Computed values

- WSSe (P-6m2), +2% biaxial strain in the (0001) plane: GFN1-xTB (tight binding) volume 18 Å^3/atom
- HfZrO4 (Cmmm): PBE lattice parameter a 6.896 Å, b-axis length 6.911 Å, cell parameter along the c axis 3.245 Å, calculated density 7.166 g/cm^3, mean nearest-neighbour (NN) spacing 2.100 Å, minimum first-shell distance around Hf 2.096 Å
- Sn2Li7 (Cmmm), +1% uniaxial strain along [010]: rev-vdW-DF2 theoretical band gap 0.0 eV
- ZnAgLaAs2 (P3m1), +3.6% shear strain between [1-100] and [0001]: TPSS theoretical band gap 0.3 eV
- MgKCsTe2 (P-4m2): PBEsol (remark: doubtful) harmonic mean of the directional hole effective masses 1.182 m_e
- ordered ScGa0.5Al0.5O3 (P-6m2), -0.75% uniaxial strain along [1-100]: PBEsol volume 11 Å^3/atom
- Li3CrNi4O8 (C2/m): PBE+U lattice parameter a 10.15 Å, b-axis length 5.895 Å, cell parameter along the c axis 5.900 Å, conventional unit-cell parameter β 125.4 deg
- SnSi2O6 (C2), -0.8% biaxial strain in the (001) plane: SevenNet-0+D3(BJ) (machine-learned potential) volume 14 Å^3/atom
- Cs2NaYF6 (Fm-3m): PBEsol theoretical Eg (direct) 7.522 eV
- Ni3Si (Pm-3m), at 10 GPa: PBEsol lattice parameter a 3.417 Å, calculated density 8.497 g/cm^3, mean nearest-neighbour (NN) spacing 2.416 Å, minimum first-shell distance around Si 2.416 Å, maximum first-shell bond length around silicon 2.416 Å, relative volume change -3.748 %; vs measured: Ni3Si (cubic, Pm-3m) at ambient pressure: density 7.9 g/cm³; Ni3Si (Pm-3m) at ambient pressure: a = 3.504 Å
- gamma''-FeN, -2.4% biaxial strain in the (001) plane: PBE volume 9 Å^3/atom; vs measured: unstrained FeN (F-43m): volume 9.99 Å³/atom (diffraction)
- orthorhombic SnPd: PBEsol volume 19 Å^3/atom; vs measured: volume 18.74 Å³/atom (diffraction)
- GeSi4 (Imma): PBE harmonic mean of the directional hole effective masses 0.193 m_e
- Ga2IrRu (P4/mmm): PET-OMat-S (machine-learned potential) c44 79.88 GPa, VRH Poisson's ratio 0.315, aggregate compressional wave velocity VP 5.015 km/s, vt (polycrystal) 2.607 km/s, Debye temperature (elastic) 360.1 K
- WS2, 2D sheet: PBE average in-plane Young's modulus of the sheet 138.7 N/m
- Ti3CN2 (P21/m), -2% biaxial strain in the (001) plane: GFN1-xTB (tight binding) volume 9 Å^3/atom